First-principles data

## lead sulfide (Fm3̄m, cubic), constrained to the PbSe lattice
PET-OMat-S (machine-learned potential) results
Voigt–Reuss–Hill shear modulus: 22.10 GPa
VRH Young's modulus: 52.84 GPa
elastic stiffness c11: 68.83 GPa
elastic stiffness c12: 8.95 GPa
elastic stiffness c44: 18.01 GPa
VRH Poisson's ratio: 0.195
lab value: unstrained PbS (Fm-3m): C44 = 23 GPa (300 K), Poisson's ratio = 0.267 (treated as isotropic solid); unstrained PbS (galena, Fm-3m): shear modulus = 32.6 GPa, Young's modulus = 71.5 GPa, C11 = 127 GPa (single crystal, 298 K), C12 = 28.9 GPa (298 K)

## wurtzite cadmium selenide, 2 GPa
DFT-LDA results
hole effective mass (harmonic mean over directions): 0.179 m0
lab value: CdSe (P63mc) at ambient pressure: hole mass = 0.6 m_e (density-of-states)

## Hf₃Ta₂ (P3m1, trigonal)
DFT (PBEsol) results
volume: 20 Å3/atom

## KCrBr3 (Pm-3m)
DFT (PBEsol) results
magnetization M: 0.8 μB/atom

## TaVNbCN2 (Amm2), +3% biaxial strain in the (010) plane
PET-OMat-S (machine-learned potential) results
volume: 11 Å3/atom

## Ru₅Pt (Pmmn, orthorhombic), (001) in-plane biaxial strain of +1.5%, no out-of-plane cell relaxation
DFT (PBEsol) results
electronic density of states near the Fermi level (within about 0.4 eV): 0.978 states/eV per atom
strain energy E_s: 14.46 meV atom⁻¹
mean in-plane stress (negative in compression): 11.20 GPa

## Ta4Ni4Si7 (I4/mmm)
DFT (PBE) results
highest spin magnetic moment among all atomic sites: 0.000 μB

## BAlN₂ (P4̄m2, tetragonal)
DFT (PBEsol) results
density: 3.386 g/cm³
nearest-neighbor distance averaged over all atoms: 1.693 Å
unit cell dimension a: 2.796 Å
unit-cell parameter c: 4.128 Å
d_min(Al–any atom): 1.843 Å

## In₅PAs₄ (I4̄, tetragonal), under biaxial strain of -2% in the (001) plane
SevenNet-0 (machine-learned potential) results
remark: without LO-TO splitting
highest-frequency Γ mode without LO–TO splitting: 290 cm^-1

## SiGe (Pmma), +2.4% biaxial strain in the (100) plane, other dimensions held
PW91 results
remark: without LO-TO splitting
highest-frequency Γ mode without LO–TO splitting: 446 cm^-1
lab value: Si0.5Ge0.5 (diamond-type random alloy, Fd-3m): highest zone-centre phonon = 490 cm⁻¹ (film, 300 K, Raman scattering)

## Al3InAs4 (P-43m)
DFT (PBE) results
unit cell dimension a: 5.839 Å
density: 4.132 g/cm³
nearest-neighbor distance averaged over all atoms: 2.512 Å
shortest bond length from Al to its first coordination sphere: 2.494 Å
maximum distance from Al to its first-shell neighbors: 2.494 Å

## Co₂Ni₃Si₁₀ (I4/mmm, tetragonal), under biaxial strain of -1.5% in the (001) plane
GFN1-xTB (tight binding) results
volume: 14 Å3/atom

## HfWCN (R3m, rhombohedral), 5 GPa
r2SCAN meta-GGA results
calculated VBM–CBM gap: 0.0 eV

## Hf2CuAl3 (Cm), -3% biaxial strain in the (001) plane
PET-MAD-S 1.6 (machine-learned potential) results
volume: 16 Å3/atom

## BaAg₂ZrTe₄ (Cmm2, orthorhombic), +3% uniaxial deformation along [100], cell otherwise fixed
DFT (PBE) results
calculated VBM–CBM gap: 1.3 eV

## Co2FeAl (Cmmm), Cmmm order with 67% unlike pairs
DFT-LDA results
remark: doubtful: it includes the strain energy of another functional's geometry
E_rel (reference: Cmmm ordering, 50% unlike pairs): -17.08 meV atom⁻¹

## ZrVH₃ (Cmcm, orthorhombic)
MACE-MPA-0 (machine-learned potential) results
remark: doubtful: it relaxed to a cell whose proportions differ from the given one's by over 8%
lowest zone-center optical phonon frequency (negative if imaginary): 96.24 cm^-1

## NbW₂MoS₈ (P6̄m2, hexagonal)
PBE+D3(BJ) results
volume: 18 Å3/atom

## Ba₃RhSbO₇ (I4mm, tetragonal)
MACE-MPA-0 (machine-learned potential) results
lowest zone-center optical phonon frequency (negative if imaginary): 62.23 cm^-1

## Ni₄GeSi₃ (Pm, monoclinic), 8 GPa
DFT (PBE) results
volume: 12 Å3/atom

## SbAlSe2Te, sheet, on the lattice of SbGaSe2Te
DFT (PBE) results
nearest-neighbor distance averaged over all atoms: 2.685 Å
vertical distance between the top and bottom atoms: 6.825 Å
⟨d_NN⟩ (Al site, 3-fold coordination): 2.535 Å

## BaSrTi2O6 (Fm-3m), +0.75% biaxial strain in the (001) plane
rigid-ion Morse (force field) results
volume: 13 Å3/atom

## Ga₈Se₅S₃ (P3m1, trigonal)
PET-OMat-S+D3(BJ) (machine-learned potential) results
lowest zone-center optical phonon frequency (negative if imaginary): 14.14 cm^-1

## Sn₂CSiO₈ (C2, monoclinic)
MACE-MPA-0+D3(BJ) (machine-learned potential) results
remark: doubtful: it relaxed to a cell whose proportions differ from the given one's by over 8%
Voigt–Reuss–Hill shear modulus: 14.07 GPa
VRH Young's modulus: 34.05 GPa
VRH Poisson's ratio: 0.210
polycrystalline P-wave velocity: 2.961 km/s
S-wave velocity of the polycrystalline material: 1.793 km/s
θ_D from the mean sound velocity: 252.1 K

## SrLaZnSbO₆ (F4̄3m, cubic)
DFT (PBE) results
remark: doubtful
hole effective mass (harmonic mean over directions): 0.668 m0

## In₃GaTe₂Se₂ (P3m1, trigonal)
PBE+D3(BJ) results
ΔE_f: -0.4 eV/atom

## type-VIII clathrate silicon
GFN1-xTB (tight binding) results
calculated VBM–CBM gap: 0.9 eV
lab value: Si (cubic, Fd-3m): band gap = 1.12 eV (298 K)

## gamma-magnesium hydride (Pbcn, orthorhombic), initial space group Pca2_1
vdW-DF results
volume: 10 Å3/atom
lab value: MgH2 (P42/mnm): volume = 10.27 Å³/atom (diffraction)

## MgHgSe2 (P3m1)
PBEsol0 results
calculated minimum direct band gap: 1.585 eV

## Hf₄ZrN₅ (R3̄m, rhombohedral), -0.5% [112̄0] uniaxial strain
MACE-MPA-0 (machine-learned potential) results
strain energy E_s: 0.294 meV atom⁻¹
uniaxial stress (+ tensile, − compressive): -1.590 GPa

## Ta3NbC4 (Cmmm), +3% uniaxial strain along [001]
DFT (PBE) results
calculated VBM–CBM gap: 0.0 eV

## Zr₃HfTi₄Si₈ (Pmm2, orthorhombic)
DFT (PBE) results
density: 5.466 g/cm³
nearest-neighbor distance averaged over all atoms: 2.661 Å
unit cell dimension a: 3.774 Å
b-axis lattice constant: 7.573 Å
unit-cell parameter c: 9.231 Å
⟨d_NN⟩ (Hf site, 12-fold coordination): 2.936 Å